When Mn5Co2PtAs2 [P42/mmc] (transition: Néel) is calculated with PBE force theorem, mean field, the Néel temperature in the mean-field approximation (force theorem) is 1154 K.
When Ra$_{2}$AcSbO$_{6}$ [R$\bar{3}$] is calculated with DFT-r2SCAN, the crystallographic density D$_{x}$ is 8.58 g/cm3, the formation energy ΔE$_{cp}$ relative to the most competing phases is -70 meV per atom and the cohesive energy E$_{c}$ is 5.34 eV per atom.
We ran r²SCAN+rVV10 on CaAlC$_{3}$ [P6/mmm] and found that its crystallographic density D$_{x}$ is 2.41 g/cm3, its formation energy ΔE$_{cp}$ relative to the most competing phases is 74 meV per atom, its cohesive energy E$_{c}$ is 6.00 eV per atom and its total DOS at the Fermi energy is 0.23 per eV per atom.
We ran r²SCAN+U on CsNiCl$_{3}$ [P6$_{3}$/mmc] and found that its atomic volume is 27.1 A^3/atom. As measured, it has a volume of 25.93 Å³/atom (100 K, diffraction).
When Al$_{2}$SiO$_{2}$N$_{2}$ [P2$_{1}$/m] is calculated with DFT-r2SCAN, the formation enthalpy is -2.21 eV per atom.
We ran r²SCAN+rVV10 on monoclinic Cd$_{3}$TeO$_{6}$ and found that its magnetic moment per atom is 0.00 μB per atom.
When CeCr$_{2}$Si$_{2}$C [P4/mmm] is calculated with DFT-r2SCAN, the crystallographic density D$_{x}$ is 6.06 g/cm3, the formation energy ΔE$_{cp}$ relative to the most competing phases is -39 meV per atom, the cohesive energy E$_{c}$ is 5.09 eV per atom and the total DOS at the Fermi energy is 0.75 per eV per atom.
When LiCaBi [P4/nmm] is calculated with HSE06 with spin-orbit coupling, the minimum direct gap minus fundamental gap from HSE06 with spin-orbit coupling is 0.06 eV and the HSE06 energy gap without minus with spin-orbit interaction is 0.64 eV.
We ran PBEsol+DMFT at 600 K with a fixed double counting, paramagnetic on BaNi$_{4}$S$_{4}$ [Cmmm] (double counting: fixed, kelvin: 600) and found that its paramagnetic DMFT band gap is 0.0 eV, its DMFT mass renormalization is 1.7, its Sommerfeld constant per formula unit calculated within DMFT is 52.5 mJ/(mol K²), its largest PM-state long-lived site magnetic moment along one axis calculated with DMFT is 0.3 Bohr magnetons and its largest unscreened (instantaneous) local moment along one axis within DMFT is 1.08 Bohr magnetons.
When CeOs$_{2}$ [Fd$\bar{3}$m] is calculated with DFT-PBEsol, the log10 of the Kondo temperature T$_{K}$ in K is 4.0, the probability of the Ce 4f⁰ configuration (Kondo model) is 45 % and the average mixing strength of the 4f states from the Fermi energy down to 3 eV below it is 224 meV.
We ran DFT-r2SCAN on Ni$_{3}$Fe$_{2}$Te$_{2}$O$_{12}$ [C2] and found that its atomic volume is 10.2 A^3/atom.
We ran DFT-r2SCAN on Sr$_{2}$LaTaO$_{6}$ [P2$_{1}$/c] and found that its calculated lowest direct bandgap is 4.47 eV.
When LiIn [P6$_{3}$/mmc] is calculated with DFT-r2SCAN, the formation enthalpy is -0.28 eV per atom.
When PtAuIn4 [P4/mmm] is calculated with DFT-r2SCAN, the magnetic moment per atom is 0.00 μB per atom.
When LuPt$_{2}$Sn [P6$_{3}$/mmc] is calculated with DFT-PBE, the bulk modulus K is 134 GPa.
When MoO$_{3}$ [P4/ncc] is calculated with r²SCAN+U, the magnetic moment per atom is 0.00 μB per atom.